Formula & Symmetry & observed & Theory & Result \\
\hline
B2 ScIr & - & a = 3.205 Å (CsCl type) & r2SCAN0 & lattice constant a 3.198 Å \\
cubic elpasolite Cs2KMnF6 & - & - & BLYP & spin moment of Mn 3.18 μB \\
BaAg2SnS4 & I222, no. 23 & volume = 24.78 Å³/atom (diffraction) & DFT (PBE) & volume 26.1 Å³/atom \\
Ti4Ni2O & Fd-3m & - & vdW-DF2 & elastic constant C33 236 GPa; elastic constant C44 60.8 GPa; elastic constant C66 60.8 GPa \\
chalcopyrite CuGaS2 & I-42d & static permittivity = 7.6 & PBE+D3 & static dielectric constant 10.9 \\
NaYbS2 & R-3m, no. 166 & a = 3.904 Å (tabulated as the in-plane octahedron edge) & DFT-LDA & lattice constant a 3.833 Å; lattice constant c 19.345 Å \\
TlAsSe2 & P21/c & - & r2SCAN meta-GGA & formation energy -0.29 eV/atom \\
L12 FeNi3 & - & C11 = 246 GPa (298 K), C12 = 148 GPa (298 K) & RPBE & isotropic shear modulus 90.1 GPa; isotropic Young's modulus 231 GPa; isotropic Poisson's ratio 0.283; elastic constant C11 253 GPa; elastic constant C12 139 GPa; elastic constant C13 139 GPa \\